Calculated properties

1. I1 O5 Pa1 [No. 33]: r²SCAN formation energy -2.04 eV atom⁻¹
2. intermetallic KHgPb [No. 194]: r²SCAN mean atomic volume 32.2 A^3/atom
3. sodium copper phosphide NaCu2P [No. 129]: r²SCAN net magnetic moment μ 0.00 μ_B/atom
4. Y4ZrIn3 [P-31m]: r²SCAN formation energy -0.48 eV atom⁻¹
5. scandium copper beryllium phosphide ScCuBeP2 [No. 156]: phonons alone in PBEsol, at 300 K 300 K mean free path of conduction electrons 16.0 nm
6. Cl1 Sc1 Te1 [No. 131]: derived from perturbation theory for the dielectric response (r2SCAN) largest principal refractive index 2.95, largest principal Born effective charge of Sc 5.20 e
7. lithium tantalum sulfide LiTaS3 [No. 161]: r²SCAN effective hole mass mh* along the direction of largest mass 2.43 mₑ, VB1–VB2 splitting at the VBM 0.00 eV, minimum energy separation to the next conduction band for states near the CBM 0.00 eV, minimum energy spacing between the highest and second-highest valence bands near the band edge 0.00 eV, abs(Ec↑ − Ec↓) 0.00 eV, splitting between the spin-up and spin-down valence band maxima 0.00 eV
8. barium bromide [No. 174]: r2SCAN+rVV10 net magnetic moment μ 0.00 μ_B/atom
9. KCO3 [P-1]: PBEsol mean atomic volume 15.9 A^3/atom [experimental value: KCO3 (P21/c): volume = 14.96 Å³/atom (diffraction)]
10. intermetallic TaPdPt2 [No. 139]: PBEsol, at 300 K with vibrations atomic volume at 300 K with phonon contributions (PBEsol) 15.30 A^3/atom
11. Th2Al2C3 [Pnnm]: r²SCAN net magnetic moment μ 0.00 μ_B/atom
12. NaLaGeSe4 [P21]: r2SCAN+rVV10 net magnetic moment μ 0.00 μ_B/atom
13. silver mercury gallium telluride AgHg2GaTe4 [No. 6]: HSE06+D3 computed Eg^dir 0.22 eV, mass density 7.20 g/cm3, E_hull (compound itself excluded from the hull) 31 meV per atom
14. barium tantalum oxynitride [No. 99]: DD-r2SCANH with spin-orbit coupling computed bandgap energy 3.10 eV [experimental value: BaTaO2N (cubic perovskite, Pm-3m): band gap = 1.8 eV (powder, diffuse reflectance)]
15. KCu2AsS4 [I-42m]: r²SCAN mean atomic volume 20.9 A^3/atom
16. Ga1 P1 Si3 [No. 31]: r2SCAN, averaged at 300 K average effective mass of holes 0.37 mₑ
17. BaScPt2Bi2 [P3m1], element: Pt: r2SCAN, initial state alone average Pt 4f7/2 binding energy in the initial-state approximation 70.57 eV, largest initial-state Pt 4f7/2 core-level shift between any two sites 0.91 eV
18. rubidium sodium gold telluride Rb2Na2Au2Te5 [No. 44]: r²SCAN mass density 5.72 g/cm3, E_hull (compound itself excluded from the hull) 40 meV per atom, E_coh per atom 2.71 eV atom⁻¹, density of states at the Fermi energy 0.04 per eV per atom
19. ThNiAl [P-62m]: PBEsol formation energy -0.59 eV atom⁻¹
20. C1 Cl2 Zr2 [No. 164]: PBEsol electron-phonon resistivity at 300 K along the direction of highest conductivity 36.15 uOhm cm, ratio of the resistivity along the least conductive direction to that along the most conductive 340.02, resistivity due to phonon scattering at 77 K, calculated with Ziman's formula 5.46 uOhm cm, temperature coefficient of the phonon-limited resistivity at 300 K 0.41 % per K, Drude transport lifetime τtr at T = 300 K 10.6 fs, Drude plasma frequency ωp from PBEsol 2.92 eV
21. rubidium tin oxide Rb2Sn2O3 [No. 166]: r2SCAN+rVV10 net magnetic moment μ 0.00 μ_B/atom
22. barium copper arsenide BaCuAs [No. 194]: r2SCANh computed Eg^dir 0.96 eV, mass density 6.08 g/cm3
23. As1 H1 Na1 Rb1 [No. 156]: r2SCAN+rVV10 mass density 2.96 g/cm3, E_hull (compound itself excluded from the hull) 2 meV per atom, E_coh per atom 2.29 eV atom⁻¹
24. intermetallic MgAgCd [No. 107]: PBEsol mass density 7.31 g/cm3, density of states at the Fermi energy 0.26 per eV per atom
25. intermetallic SrY3Pd4 [No. 229], wavelength: 633, thickness: 10: PBEsol b* color value (+ yellow, − blue) 11, C* 12, total solar absorptance of a smooth, flat surface 42 %, daylight transmittance at a film thickness of 10 nm 45 %, width of the photon-energy range with indefinite permittivity 0.00 eV, reflectance difference between polarizations at 633 nm 0 points
26. As1 Hg1 Mg1 O4 [No. 2]: r2SCAN+rVV10 mass density 6.17 g/cm3, E_hull (compound itself excluded from the hull) 7 meV per atom, E_coh per atom 4.16 eV atom⁻¹
27. CsGaS2-mC16: r2SCAN+rVV10 maximum phonon frequency ω_max at the Gamma point (no NAC) 393 1/cm, Raman shift of the strongest line from 120 to 400 cm⁻¹ 352 1/cm, scattering efficiency S of the strongest band at Raman shifts from 120 to 400 cm⁻¹ 398.7 10⁻⁹ per cm and steradian, Raman efficiency summed over all non-longitudinal modes between 120 and 400 cm⁻¹ 706.7 10⁻⁹ per cm and steradian, area of the most intense Raman band in the 120–400 cm⁻¹ range as a percentage of the full-spectrum area 47 %
28. intermetallic BaAuPb [No. 187]: LDA computed bandgap energy 0.00 eV
29. intermetallic Li2IrSn [No. 216]: r²SCAN mass density 8.89 g/cm3, E_coh per atom 3.81 eV atom⁻¹, density of states at the Fermi energy 0.37 per eV per atom
30. ScMo2Zn5C2 [R-3m]: r2SCAN+rVV10 mass density 7.10 g/cm3, E_hull (compound itself excluded from the hull) 127 meV per atom, E_coh per atom 4.13 eV atom⁻¹, density of states at the Fermi energy 0.42 per eV per atom
31. cesium sodium bismuth bromide Cs2NaBiBr6 [No. 87], temperature: 300, bands: hse06, carriers: holes, doping: 19: perturbation theory (r2SCAN) clamped-ion permittivity ε∞ used for AMSET transport calculations 3.4
32. Cd1 Cl1 N1 O3 [No. 7]: DD-r2SCANH with spin-orbit coupling DD-r2SCANH minimum direct gap minus fundamental gap 0.05 eV